Simulation summary

PH₂F₃ in P1, #1 / r²SCAN+D4 / volume 11.8 Å^3/atom
Ca₂Lu₂O₅ in R3m, #160 / r²SCAN / volume 13.8 Å^3/atom
LuY2As3 in P-3m1 / r²SCAN / volume 24.1 Å^3/atom
Mn4CoB2P in I4/mcm / r²SCAN / volume 10.2 Å^3/atom
CaTaS₃ in Cmcm, #63 / rev-vdW-DF2 / volume 20.6 Å^3/atom
MnFeO2 in Pnma / r²SCAN+U / volume 12.3 Å^3/atom
LaOBr in R3̄m, #166 / r²SCAN+rVV10 / volume 24.3 Å^3/atom [experiment: LaOBr (P4/nmm): volume 21.07 Å³/atom (diffraction)]
MnFeN₂ in F4̄3m, #216 / r²SCAN / volume 10.8 Å^3/atom
NaCuF₅ in P2₁, #4 / r²SCAN / volume 12.0 Å^3/atom
Rb₄(O₂)₃ in R3c, #161 / r²SCAN / volume 19.6 Å^3/atom [experiment: Rb4(O2)3 (I-43d): volume 20.03 Å³/atom (diffraction)]
TlMoCl₆ in P3̄1m, #162 / r²SCAN+U+rVV10 / volume 27.4 Å^3/atom
CuZrF6 in P-1 / r²SCAN / volume 14.3 Å^3/atom
K₄BaTe₃ in I4/mcm, #140 / GGA-PBE / volume 41.1 Å^3/atom
CuScSe₂ in P3m1, #156 / r²SCAN+rVV10 / volume 20.6 Å^3/atom
Na2CrO4 in Cmcm / r²SCAN+rVV10 / volume 13.2 Å^3/atom [experiment: volume 13.84 Å³/atom (diffraction)]
LuTeF₇ in P1̄, #2 / r²SCAN+D4 / volume 14.1 Å^3/atom